Simulation summary

Task: estimate the r2SCAN meta-GGA result for NbAl2BaO6 (I-42m).
Answer: volume 11 Å³ per atom

Q: What does PET-OMAD-S (machine-learned potential) give for HgSn3S4 (P-43m)?
A: The volume is 31 Å³ per atom.

Q: What does BEEF-vdW give for NbRh3 (P63/mmc)?
A: The volume is 15 Å³ per atom.
When NbRh3 (Pm-3m) is measured, the volume is 14.34 Å³/atom (diffraction).

Q: What does MACE-MPA-0 (machine-learned potential) give for Pt3WTi2 (P3m1) (at 6 GPa)?
A: The volume is 15 Å³ per atom.

Task: estimate the EAM (force field) result for Pt3Mo (R-3m).
Answer: volume 15 Å³ per atom

Q: What does DFT (PBEsol) give for Co2Nb (P63/mmc)?
A: The volume is 12 Å³ per atom.
In the lab, Co2Nb (Fd-3m) shows a volume of 12.95 Å³/atom (diffraction).

Task: estimate the HSE06 hybrid DFT result for B8 barium monoxide (at 16 GPa).
Answer: volume 17 Å³ per atom

Q: What does r2SCAN meta-GGA give for ZnPbMg2Te4 (Pm) (+1% uniaxial strain along [100])?
A: The volume is 34 Å³ per atom.

Task: estimate the r2SCAN meta-GGA result for Mg3Nb2S8 (C2/m).
Answer: volume 22 Å³ per atom

Task: estimate the mBEEF result for AgSrO2 (P4/mmm).
Answer: volume 15 Å³ per atom

Q: What does HSE06 hybrid DFT give for Cu4In2Al2S6TeSe (P1) (at 2 GPa)?
A: The volume is 21 Å³ per atom.

Task: estimate the DFT (PBEsol) result for BiYBa4O8 (Cmmm).
Answer: volume 17 Å³ per atom